Simulation summary

As measured, CsPbF3 (R3c) has a volume of 21.84 Å³/atom (diffraction). r²SCAN+rVV10 predicts that CsPbF3 (R3c) has an average volume per atom of 21.4 A^3/atom.

DFT (r2SCAN) gives titanium niobium nitride (TiNbN2) (R3m) an average volume per atom of 10.2 A^3/atom.

DFT-PBE gives TiMo8Pt intermetallic (Pmma) an average volume per atom of 15.8 A^3/atom.

r²SCAN+rVV10 predicts that radium barium chloride (RaBa2Cl6) (Immm) has an average volume per atom of 33.1 A^3/atom.

Experiment gives LaNi3 (R-3m) a volume of 15.56 Å³/atom (diffraction). DFT-PBE predicts that LaNi3 intermetallic (R-3m) has an average volume per atom of 15.4 A^3/atom.

DFT (r2SCAN) gives CsRuO3 (P63/mmc) an average volume per atom of 18.7 A^3/atom.

As measured, ZrO2 (P42/nmc) has a volume of 11.13 Å³/atom (diffraction). r²SCAN+rVV10 predicts that zirconium oxide (ZrO2) (P42/nmc) has an average volume per atom of 11.2 A^3/atom.

DFT (r2SCAN) gives lithium nickel aluminum oxide (LiNi3AlO5) (Cm) an average volume per atom of 8.6 A^3/atom.

DFT (r2SCAN) predicts that neptunium nickel silicide (NpNiSi) (Pnma) has an average volume per atom of 17.0 A^3/atom.

DFT (r2SCAN) gives lithium cobalt phosphide (LiCo2P2) (I4/mmm) an average volume per atom of 12.2 A^3/atom.

B3LYP predicts that cesium hafnium oxide (Cs2HfO3) (Cmcm) has an average volume per atom of 22.6 A^3/atom.

DFT (r2SCAN) gives NaBa2NbO4(O2) (Imm2) an average volume per atom of 15.9 A^3/atom.

DFT (r2SCAN) gives CaRh intermetallic (Pm-3m) an average volume per atom of 19.5 A^3/atom.

r²SCAN+rVV10 predicts that InSiI5 (C2/c) has an average volume per atom of 41.9 A^3/atom.

When LiAlO2 (P41212) is measured, the volume is 10.52 Å³/atom (diffraction). r²SCAN0 gives layered alpha-LiAlO2 an average volume per atom of 7.8 A^3/atom.

In the lab, AgIO3 (Pca21) shows a volume of 15.94 Å³/atom (diffraction). DFT (r2SCAN) gives AgIO3 (I4/m) an average volume per atom of 17.8 A^3/atom.

DFT (r2SCAN) gives Ta2Ni9Zn intermetallic (R-3m) an average volume per atom of 11.7 A^3/atom.

DFT (r2SCAN) predicts that vanadium cobalt boride (V2Co21B6) (Fm-3m) has an average volume per atom of 9.6 A^3/atom.

DFT (r2SCAN) gives LiSn2Te3 (Immm) (no spin) an average volume per atom of 29.4 A^3/atom.

DFT (r2SCAN) predicts that potassium cadmium arsenide (KCdAs) (P63/mmc) has an average volume per atom of 29.8 A^3/atom.

DFT-PBE predicts that nickel niobium telluride (NiNbTe2) (Pmna) has an average volume per atom of 24.5 A^3/atom.

DFT (r2SCAN) predicts that ordered Cs0.75Li0.25Ge (Cmcm) has an average volume per atom of 37.9 A^3/atom.

r²SCAN+rVV10 predicts that PH3S (P-1) has an average volume per atom of 14.5 A^3/atom.

DFT (r2SCAN) predicts that Fe3Se5S (Pmn21) has an average volume per atom of 16.0 A^3/atom.

hybrid DFT (HSE06) predicts that Li2CoBr2Cl2 (Cmmm) has an average volume per atom of 21.0 A^3/atom.

DFT (r2SCAN) predicts that lithium magnesium arsenide (LiMgAs) (P4/nmm) has an average volume per atom of 19.9 A^3/atom.

DFT-PBE gives sodium palladium oxide (NaPd3O4) (Pm-3n) an average volume per atom of 11.7 A^3/atom.

As measured, InBi (P4/nmm) has a volume of 29.88 Å³/atom (diffraction). DFT (LDA) predicts that InBi intermetallic (P4/nmm) has an average volume per atom of 28.5 A^3/atom.

DFT (r2SCAN) gives scandium aluminum silicide (Sc2Al3Si) (Pmma) an average volume per atom of 18.1 A^3/atom.

DFT (r2SCAN) gives La3Ti2N5Cl2 (I4/mmm) an average volume per atom of 16.1 A^3/atom.

DFT (r2SCAN) predicts that IrAsP (P21/c) has an average volume per atom of 16.4 A^3/atom.

When CuCl (P63mc) is measured, the volume is 21.25 Å³/atom (diffraction). r²SCAN+rVV10 predicts that copper chloride (CuCl) (Pnnm) has an average volume per atom of 18.6 A^3/atom.